DFT results

Nb3CrMn8 in Cm
functional: r2SCAN
EFG V<sub>zz</sub> (Cr): -0.78 ×10²¹ V/m²
Cr quadrupolar asymmetry parameter η<sub>Q</sub>: 0.45
magnitude of the Cr quadrupole coupling constant: 2.83 MHz
maximum chromium nuclear quadrupole resonance (NQR) frequency: 1.46 MHz

AuYEuTe<sub>3</sub> in Cmcm, #63
functional: r²SCAN+rVV10
mean net atomic charge of Eu from Bader analysis: 1.42 e
mean net atomic charge of Y from Bader analysis: 1.85 e
mean net atomic charge of Au from Bader analysis: -0.48 e
mean net atomic charge of Te from Bader analysis: -0.93 e

SnPt<sub>5</sub>Mn<sub>2</sub> in Pbam, #55
functional: r2SCAN
N(E<sub>F</sub>) with SOC: 0.18 per eV per atom

In<sub>2</sub>Ir<sub>4</sub>CaGe<sub>4</sub> in I-42m, #121
functional: r²SCAN shifted to the HSE06 gap
ordinary index n<sub>o</sub> at 589 nm (E ⊥ c): 4.61
n<sub>c</sub>(589 nm): 4.37

BiAg<sub>2</sub>Cl<sub>6</sub> in P4<sub>2</sub>/mnm, #136
functional: r²SCAN+rVV10
magnetic moment per atom: 0.11 Bohr magnetons per atom

Ga<sub>2</sub>FeSe<sub>2</sub>S<sub>2</sub> in C2, #5
functional: r2SCAN
occupied Se 4p band center relative to the valence band maximum: -3.12 eV
electron occupation of the 3p subshell per sulfur atom: 4.7
occupied S 3p band center relative to the valence band maximum: -3.58 eV

KInMo2O8 in Pnma
functional: r²SCAN shifted to the HSE06 gap
direct absorption onset at α = 1 μm⁻¹: 5.37 eV
calculated absorption edge offset above E<sub>g</sub>: 0.07 eV
direct absorption onset at α = 10 μm⁻¹: 5.59 eV
direct contribution to the absorption coefficient at 589 nm: 0.00 per μm
maximum theoretical PV efficiency for a 0.5-micrometer-thick absorber (direct absorption only): 0.0 %

LaCrO3 in Imma
functional: r²SCAN+U
pressure coefficient of the band gap dE_g/dP: 3.4 meV/GPa
calculated V(dE_g/dV): -0.65 eV
calculated volume deformation potential of the minimum direct band gap: -1.08 eV
logarithmic derivative of the magnetic moment with respect to volume: 0.24
inverse volume compressibility: 190 GPa
measured: LaCrO3 (Pnma): bulk modulus 188 GPa (high-pressure neutron powder diffraction at room temperature)